Calculated properties

crystal, space group, system, method, result, experiment
Co3Pd, P-6m2, -, PET-OMat-S (machine-learned potential), E_form 0.06 eV atom⁻¹, -
tetragonal ordered GaP0.2As0.8, I-4, -, DFT (PBE), computed direct band gap 1.155 eV, "GaP0.2As0.8 (alloy, F-43m): band gap 1.62 eV (300 K)"
monoclinic Pt2NiCd, C2/m, -, DFT (PBE), "near-Fermi-level density of states (DOS, window half-width ≈ 0.2 eV) 1.075 states/eV per atom; average band velocity magnitude at E_F 3.027 10⁵ m/s", -
BaSrTi2O6, R3m, +1% biaxial strain in the (0001) plane, DFT (PBEsol), computed bandgap 2.11 eV, "Ba0.5Sr0.5TiO3 (alloy, Pm-3m): optical gap 3.96 eV (film)"